Zn5C2Te (P-62m) ((0001)-plane biaxial strain: -1%) was studied in PBE+D3 (remark: doubtful: the gap is so narrow that the bands may be crossed or inverted), where its calculated electronic band gap equals 0.11 eV. Mg2Cd3Hg3S8 (P222) (on the lattice of Mg2Cd3Hg3Se8) was studied in DFT-r2SCAN, where its effective mass of electrons equals 0.13 m_0. Nb3VCN3 (Pmm2) (uniaxially strained by +1% along [010]) was studied in DFT-PBE, where its cell volume per atom equals 10.5 Å³/atom. CaNi2P2O8 (P-3) was studied in PBE+U, where its lattice parameter a equals 5.112 Å and its unit cell dimension c equals 7.824 Å. anti-NiAs-type NbN ((0001)-plane biaxial strain: +2%) was studied in DFT-PBEsol, where its average DOS within approximately ±0.2 eV of the Fermi level equals 0.239 states/eV per atom, its average Fermi velocity equals 4.772 10⁵ m/s, its E(ε) − E(0) equals 18.31 meV atom⁻¹ and its ⟨σ∥⟩ (tension positive) equals 13.73 GPa. Sb2S3 (C2/m) was studied in PET-OMAD-S+D3(BJ) (machine-learned potential), where its cell volume per atom equals 21.8 Å³/atom. As measured, Sb2S3 (Pnma) has a volume of 24.37 Å³/atom (diffraction). SnSi3 (P-3m1) ((10-10)-plane biaxial strain: -1.5%) was studied in DFT (LDA), where its calculated electronic band gap equals 0.00 eV. CuFe7C2 (P4/mmm) was studied in PET-OMat-S (machine-learned potential), where its wavenumber of the lowest-lying optical phonon at the Brillouin zone centre (negative if imaginary) equals 48.18 1/cm. W3MoO12 (P4/mmm) (uniaxially strained by -3% along [001]) was studied in DFT-PBEsol, where its cell volume per atom equals 13.4 Å³/atom. Within DFT-PBE, chalcopyrite CuAlS2 (I-42d) is found to have a lattice parameter a of 5.348 Å, a unit cell dimension c of 10.57 Å, a theoretical density of 3.397 g/cc, a mean nearest-neighbour distance of 2.296 Å, a smallest first-neighbour distance of aluminum of 2.284 Å and a distance from aluminum to the furthest atom in its first coordination sphere of 2.284 Å. When it is measured, a = 5.333, c = 10.435 Å (chalcopyrite, single crystal, X-ray powder diffraction) and the density is 3.47 g/cm³ (chalcopyrite). Within PW91, Cs2TlBiBr6 (Fm-3m) (remark: doubtful: it includes the strain energy of another functional's geometry) is found to have a formation enthalpy of -1.48 eV per atom. Ni3Cu3Sb2 (P-4m2) was studied in DFT-PBEsol, where its cell volume per atom equals 13.2 Å³/atom. MnNBr (P-6m2) (at 1 GPa) was studied in DFT (LDA) (remark: not the ground state), where its net spin moment equals 1.33 Bohr magnetons per atom. IrHf2TaO8 (Cmm2) was studied in HSE06@PBE, where its calculated smallest valence-to-conduction band gap at the same k-point equals 2.621 eV. TaMoN2 (P-6m2) was studied in DFT-PBEsol, where its calculated electronic band gap equals 0.00 eV. PtNi3Ge2Si2 (Pm) ((100)-plane biaxial strain: +2.4%) was studied in DFT-PBEsol, where its distance from germanium to the furthest atom in its first coordination sphere equals 2.818 Å and its relative change in the (100) interplanar spacing equals -2.328 %. Within MACE-MPA-0 (machine-learned potential), Al2NP (R3m) ((0001)-plane biaxial strain: +3%) (remark: without LO-TO splitting) is found to have a highest phonon wavenumber at q = 0 (without LO–TO splitting) of 644 1/cm. HfVN2F2 (Pm) (shear strain of +0.75% between the [100] and [010] directions) was studied in DFT-PBEsol, where its average DOS within approximately ±0.2 eV of the Fermi level equals 0.421 states/eV per atom, its DOS spin polarization near EF equals 99.91 %, its largest on-site spin moment equals 0.764 μ_B, its E(ε) − E(0) equals -0.160 meV atom⁻¹ and its shearing stress (τ) equals -0.529 GPa. Within DFT-PBE, WVMo2O8 (Pmmm) is found to have an average DOS within approximately ±0.4 eV of the Fermi level of 0.513 states/eV per atom and a DOS spin polarization near EF of -0.08 %. Within DFT-PBE, HfVTi2O8 (P422) (keeping the HfZrTi2O8 lattice) is found to have a net spin moment of 0.08 Bohr magnetons per atom. An ultrathin sheet of GeSe was studied in optB88-vdW, where its average in-plane Young's modulus Y2D equals 33.19 N/m. Mn3Co3S8 (R-3m) ((0001)-plane biaxial strain: +2.4%) was studied in MACE-MPA-0 (machine-learned potential), where its E(ε) − E(0) equals 8.033 meV atom⁻¹ and its ⟨σ∥⟩ (tension positive) equals 3.376 GPa. SnC (P63mc) (uniaxially strained by -1.6% along [1-100]) was studied in PET-MAD-S 1.6 (machine-learned potential), where its cell volume per atom equals 15.9 Å³/atom. Within DFT (LDA), W4S3Se5 (P3m1) (-1% biaxial strain in the (0001) plane) is found to have an effective mass of electrons of 0.46 m_0.